We ran GGA-PBEsol on manganese silicon nitride (space group P63/mmc) (remark: not the ground state) and found that its net magnetization is 0.6 μB/atom.
We ran GGA-PBEsol on AsCl3Hg3 (space group Pm) and found that its average electron effective mass is 0.08 m_e.
When Nb2Pd3Pt (space group Pmm2) is calculated with GGA-PBEsol, the density of states N(E) averaged over approximately E_F ± 0.2 eV is 0.609 states/eV per atom.
When CaHMgP (space group R-3m) is calculated with MACE-MPA-0+D3(BJ) (machine-learned potential), the G_H is 40.34 GPa, the polycrystalline Young's modulus (Hill) is 96.37 GPa, the elastic stiffness constant C11 is 111.1 GPa, the elastic stiffness constant C12 is 38.04 GPa, the elastic stiffness constant C13 is 25.04 GPa and the elastic stiffness constant C33 is 82.82 GPa.
We ran r²SCAN+D3(BJ) on C6Cl2N2S4 (space group P21/c) (under an applied pressure of 2 GPa) and found that its atomic volume is 15 Å³ per atom. As measured, C6Cl2N2S4 (P21/c) at ambient pressure has a volume of 16.90 Å³/atom (293 K, diffraction).
When InO8P2Ta (space group C2/m) is calculated with r2SCAN meta-GGA, the strong optical absorption onset E_onset at 10 μm⁻¹ is 4.428 eV, the optical reflectivity at a wavelength of 589 nm is 10.04 %, the refractive index at 589 nm is 1.927, the imaginary part of the refractive index at 589 nm is 0.000, the refractive index at 193 nm is 1.637 and the imaginary part of the refractive index at 193 nm is 0.975.
When Al3O2Sc9 (space group P-3m1) (-3.6% axial strain in the [11-20] direction) is calculated with rMS-RPBEl, the calculated electronic band gap is 0.0 eV.
When In2MnS6Zr2 (space group C2/m) is calculated with HLE16, the largest on-site spin moment is 4.517 μB.
We ran GGA-PBEsol on Ca2SnPbAsP (space group P4mm) (+3% biaxial strain in the (001) plane, other dimensions held) and found that its density of states N(E) averaged over approximately E_F ± 0.2 eV is 0.252 states/eV per atom, its strain energy E_s is 17.18 meV per atom and its average in-plane stress (tensile positive) is 3.258 GPa.
We ran WC on CuMo3 (space group Pm-3n) and found that its density of states N(E) averaged over approximately E_F ± 0.2 eV is 0.787 states/eV per atom.
When ordered In0.5Ga0.5BAs2 (space group Cm) (under an applied pressure of 10 GPa) is calculated with SCAN, the atomic volume is 17 Å³ per atom.
When Li8O16Se3Te (space group P2) is calculated with GGA-PBEsol, the atomic volume is 10 Å³ per atom.